Computed values

compound; space group; measured; method; result
GeMgO6SiZn; R3, No. 146; -; GW (G0W0 from PBE); calculated band-gap energy 5.52 eV
β-Sn; -; volume = 27.05 Å³/atom (diffraction); GFN1-xTB (tight binding); atomic volume 22.2 Å^3/atom